Task: estimate the GFN1-xTB (tight binding) result for Ti5MoN6 in No. 12 (-3.6% uniaxial strain along [001]).
Answer: volume 9 Å³/atom

Q: What does WC give for SiSn in Pm-3m?
A: The formation energy is 0.4 eV/atom.

Task: estimate the PBE result for FeCoNi2 in No. 216.
Answer: lattice constant a 5.637 Å, density 8.608 g/cm³, mean distance to the nearest neighbour 2.441 Å, shortest distance from Co to its first shell of neighbours 2.441 Å and longest distance from Co to its first shell of neighbours 2.441 Å

Task: estimate the LDA result for ZnSnO2 in Imma (remark: doubtful: it includes the strain energy of another functional's geometry).
Answer: formation energy -1.4 eV/atom

Q: What does PBEsol give for SnO2 in No. 154?
A: The density is 5.004 g/cm³, the mean distance to the nearest neighbour is 1.954 Å, the lattice constant a is 5.259 Å, the lattice constant c is 6.264 Å and the mean distance from the Sn site to its 4 nearest neighbours is 1.960 Å.
Measurements on SnO2 (phase not stated) find a density of 6950 kg/m³ (tetragonal).

Task: estimate the PBE result for Hf2W2AlC3 in No. 164 (+3% biaxial strain in the (0001) plane, other dimensions held).
Answer: density of states within about 0.4 eV of the Fermi level 0.346 states/eV per atom, energy relative to the unstrained cell 35.49 meV/atom and mean in-plane stress, positive in tension 13.25 GPa

Task: estimate the r2SCAN result for ordered MnS0.5Se0.5 in No. 187 (at 20 GPa).
Answer: net magnetic moment 0.0 μB/atom

Q: What does r2SCAN give for MgAl2CSi in P3m1 (at 3 GPa)?
A: The density of states within about 0.2 eV of the Fermi level is 0.126 states/eV per atom.

Task: estimate the r2SCAN result for PdCoNi6 in No. 166.
Answer: calculated band gap 0.0 eV

Task: estimate the HSE06@PBE result for Li2O in Fm-3m (-2% biaxial strain in the (111) plane).
Answer: calculated smallest direct gap 7.354 eV

Q: What does MACE-MPA-0 (machine-learned potential) give for Li2H6SeSO10 in No. 1 (+0.8% biaxial strain in the (010) plane)?
A: The volume is 11 Å³/atom.

Task: estimate the vdW-DF-cx result for willemite-II Si3N4 (at 6 GPa).
Answer: volume 10 Å³/atom
In experiments on Si3N4 (P63/m) at ambient pressure, the volume is 10.39 Å³/atom (200 K, diffraction).